| formula | symmetry | case | experiment | method | remark | result |
|---|---|---|---|---|---|---|
| ordered SnSe0.5S1.5 | P1, triclinic | - | - | PBE0 | - | calculated band gap 3.31 eV |
| S8SnTiZr2 | C2/m, monoclinic | neutral Sn antisite on the S site (SnS) (next to 1 Sn and 2 Zr), supercell of 24 atoms | - | r2SCAN0 | doubtful | net spin moment of the cell 0.500 μB; largest spin moment on one atom 0.806 μB |
| Fe2O3(0001) surface | R-3c, rhombohedral | t_film = 6.6 Å | Fe2O3 (haematite, R-3c): mean surface energy 1.357 J/m² (surface free energy in vacuo) | PBEsol | doubtful | surface energy 1.34 J/m² |
| Bi4InLiSb4Te14 | P2/m, monoclinic | - | - | MACE-MPA-0+D3(BJ) (machine-learned potential) | - | shear modulus (Hill average) 18.04 GPa; Young's modulus (Hill average) 46.86 GPa; highest zone-centre vibration of the computed cell 218.2 cm⁻¹; Poisson's ratio (Hill average) 0.298; longitudinal speed of sound in a polycrystal 2.987 km/s; transverse speed of sound in a polycrystal 1.601 km/s |
| HfSiO4 | I41/amd | (110) surface, 11.6 Å film | - | PBEsol | - | surface energy 1.38 J/m² |
| CN2Ti3(100) surface | P21/m, monoclinic | t_film = 10.5 Å | - | LDA | - | calculated band gap 0.00 eV |
| tetragonal F2Mg | - | In-on-Mg substitution (InMg), 1 in every 8 substituted | - | PBEsol | - | lattice constant a 4.719 Å; lattice constant c 3.135 Å; mean distance from the doped site to its 6 nearest neighbours 2.238 Å; change in volume per atom 6.770 % |
| NiSb2 | Pnnm | (010) surface, 9.4 Å film | - | r²SCAN | - | mean distance to the nearest neighbour 2.498 Å; distance between the film's outermost nuclei 8.044 Å; shortest distance between two atoms 2.454 Å |
| Al2O3 | Pnnm, orthorhombic | - | Al2O3 (α, R-3c): formation enthalpy -1669.8 kJ/mol (298 K) | r²SCAN | doubtful: it includes the strain energy of another functional's geometry | formation energy -3.23 eV per atom |
| ilmenite CdO3Ti(10-11) surface | - | t_film = 17.3 Å | CdO3Ti (R-3): band gap 3.98 eV (film, 125.07 nm, UV-Vis transmission) | PBEsol | - | calculated band gap 2.81 eV |
| S2Zr | - | two-dimensional (2D) nanosheet, biaxial strain ε_∥ = +1% | - | r²SCAN | - | electron affinity 5.20 eV |
| Al3BiSb2V3 | C2, monoclinic | - | - | PBE | - | volume 17.7 Å³ per atom |
| GaAlS3 | R3c | neutral S-on-Al antisite, 40-atom cell | - | PBEsol | - | calculated widest gap near the Fermi level 0.666 eV; calculated gap between filled and empty levels 0.130 eV |
| CaGeHNi(100) surface | P4/nmm, tetragonal | t_film = 3.9 Å | - | PBE | - | work function 3.79 eV |
| ordered Ba0.1Sr0.1Ca0.8 | P4/m, tetragonal | neutral H interstitial (H_i), supercell of 30 atoms | - | PBEsol | - | largest shift of a host atom 0.081 Å |
| simple cubic Ge(111) surface | - | t_film = 6.2 Å | Ge (Fd-3m): work function 4.8 eV (single crystal, (111) face, p-type) | WC | - | work function 4.71 eV |
| scheelite GeO4Th(001) surface | - | t_film = 11.5 Å | - | r2SCAN+D3(BJ)-ATM | - | calculated smallest direct gap 4.536 eV |
| Sb4SeTe5 | C2/m | sheet, 2 layers | - | HSE06@PBE | - | calculated band gap 0.54 eV |
| C2Pb3Si | - | neutral Pb antisite on the Si site (PbSi) in a sheet, supercell of 24 atoms | - | PBE | - | density of states within about 0.4 eV of the Fermi level 0.292 states/eV per atom |
| KNaTaNbO6 | Pmmm | - | - | PBE | - | volume 12.8 Å³ per atom |
| As2Ga3P(100) surface | Imm2, orthorhombic | t_film = 5.9 Å | - | PBEsol | - | electron affinity 4.94 eV |
| As2CdO6(11-20) surface | P-31m, trigonal | t_film = 7.3 Å | - | PBE | doubtful: it includes the strain energy of another functional's geometry | surface energy 0.95 J/m² |
| Ba2MnSb4Ti(100) surface | I-4m2, tetragonal | t_film = 8.9 Å | - | PBE | doubtful | work function 3.77 eV |
| Si5GeN8 | Pm | neutral Ge interstitial, 28-atom cell, from the pure elements | - | PBE | doubtful: it includes the strain energy of another functional's geometry | formation energy 5.73 eV |